Computed values

bcc Fe (space group Im-3m), +1.5% biaxial strain in the (001) plane by DFT-PBE → atomic volume 11 Å³ per atom; vs lab value: unstrained Fe (Im-3m): volume = 11.73 Å³/atom (diffraction)
monoclinic Cd3Pd3Sb2 (space group Pm), biaxial ε_∥ = +2%, (010) plane by DFT-PBEsol → density of states at the Fermi energy 0.425 states/eV per atom, strain-induced change in total energy 2.875 meV per atom, average in-plane normal stress (+ tensile, − compressive) 1.072 GPa
alpha-LiFeO2-type InLiO2, biaxial ε_∥ = +2.4%, (100) plane by DFT-PBEsol → strain-induced change in total energy 4.696 meV per atom, average in-plane normal stress (+ tensile, − compressive) 3.148 GPa
trigonal ZnCdSe2 (space group P3m1), +1% strain applied along the [0001] axis by PBE+D3(BJ) → average electron effective mass 0.07 m_0
trigonal MoWSe2Te2 (space group P3m1), (0001) in-plane biaxial strain of +2%, no out-of-plane cell relaxation by optB88-vdW → calculated direct gap E_g,dir 0.881 eV
CoAgInSb (space group Pmn21) by DFT-PBE → E_form 0.1 eV atom⁻¹
tetragonal In2PtLu (space group P4/mmm) by PET-OMat-S (machine-learned potential) (remark: without LO-TO splitting) → highest-frequency Γ mode without LO–TO splitting 155 cm⁻¹
Mg2Cd4ZnSe7 (space group R3m), +2% uniaxial strain along [0001] by PET-OMAD-S (machine-learned potential) → strain-induced change in total energy 1.999 meV per atom, σ (uniaxial, tension positive) 1.228 GPa
monoclinic Si8C7Ge (space group Pm), biaxial ε_∥ = -1%, (100) plane by DFT-PBE → DOS within ~0.4 eV of E_F 0.073 states/eV per atom, strain-induced change in total energy 2.889 meV per atom, average in-plane normal stress (+ tensile, − compressive) -3.993 GPa
NiPS3, two-dimensional structure, +3% in-plane biaxial strain by DFT (LDA) (remark: doubtful) → WF 5.4 eV
orthorhombic Au2LiNaGe2 (space group Imm2), biaxial ε_∥ = +2.4%, (100) plane by DFT-r2SCAN → calculated electronic band gap 0.0 eV
monoclinic SiC (space group Cm) by LAK (remark: doubtful: it includes the strain energy of another functional's geometry) → E_form 0.7 eV atom⁻¹; vs lab value: SiC (3C, F-43m): formation enthalpy = -64 kJ/mol
cubic TiPbO3 (space group Pm-3m), relaxed from Pmmm by PBE0 → calculated direct gap E_g,dir 3.442 eV
3C-Ag by PET-MAD-S 1.6 (machine-learned potential) → atomic volume 17 Å³ per atom; vs lab value: volume = 17.06 Å³/atom (diffraction)
CsCl-type RuSi (space group Pm-3m) by revTPSS → atomic volume 12 Å³ per atom
orthorhombic Hf2FeKO6 (space group Pmmm) by PET-OMat-S (machine-learned potential) → incompressibility 142 GPa